At the GGA-PBEsol level, CrRu$_{3}$Zn$_{2}$ in P4/mmm, No. 123 shows an atomic volume of 13.0 Å³/atom. According to r²SCAN, Ba$_{2}$BiN$_{6}$Sc in P4/mmm, No. 123 (periodic 2/2 multilayer) has a ΔH$_{f}$ of 0.38 eV/atom. At the SevenNet-0 (machine-learned potential) level, MgSb$_{4}$Sn$_{2}$Zn in P222$_{1}$, No. 17 (periodic 2/2 multilayer) shows a ΔH$_{f}$ of -0.10 eV/atom. According to r2SCAN+D3(BJ), HfSSe$_{3}$Zr in Pm, No. 6 has a ΔH$_{f}$ of -1.65 eV/atom. According to r²SCAN, Al$_{4}$CoCuTi$_{4}$ in P4mm, No. 99 (periodic 2/2 multilayer) has a density of 4.764 g cm⁻³, an average nearest-neighbor distance of 2.647 Å, an a-axis length of 2.819 Å, a lattice constant c of 37.00 Å, an average nearest-neighbor distance around Co (CN = 12) of 2.607 Å and an average nearest-neighbor distance around Cu (CN = 12) of 2.684 Å. According to LDA, H$_{2}$In$_{2}$SSe in P1, No. 1 (periodic 1/1 multilayer) (remark: doubtful: it relaxed to a cell whose proportions differ from the given one's by over 8%) has an atomic volume of 21.5 Å³/atom. At the mBEEF level, VPt2Ga in P63/mmc shows a D(E) averaged from about 0.4 eV below to about 0.4 eV above E$_{F}$ of 0.883 states/eV per atom, a DOS spin polarization near E$_{F}$ of 46.51 % and a maximum site-projected spin moment of 1.529 μB. At the r2SCAN+rVV10 level, AlGaS$_{2}$Te in Imm2, No. 44 (periodic 1/1 multilayer) (remark: doubtful) shows a hole conductivity effective mass (directional harmonic mean) of 1.634 m₀. According to GGA-PBEsol, AuMnS2 in P2/c has an average nearest-neighbor distance around Mn (CN = 6) of 2.286 Å. At the r²SCAN level, CuFeO$_{4}$Sr$_{2}$ in C2/m, No. 12 (periodic 2/2 multilayer) (remark: not the ground state) shows an average nearest-neighbor distance around Cu (CN = 4) of 2.150 Å and an average nearest-neighbor distance around Fe (CN = 4) of 1.833 Å. At the r²SCAN level, CrRu$_{5}$ in P4/mmm, No. 123 shows an atomic volume of 13.3 Å³/atom. At the revM11 level, SSeSn in P3m1, No. 156 (periodic 2/2 multilayer) shows a calculated bandgap of 5.79 eV. Experimentally, SSeSn (alloy, P-3m1) has a band gap of 1.59 eV (nanostructure, diffuse reflectance).